Computed values

HoPO4 [I41/amd] by revPBE+D3 => bulk modulus B_0 148 GPa; vs experimental value: bulk modulus = 152 GPa (zircon, single crystal, 300 K, high-pressure single-crystal XRD)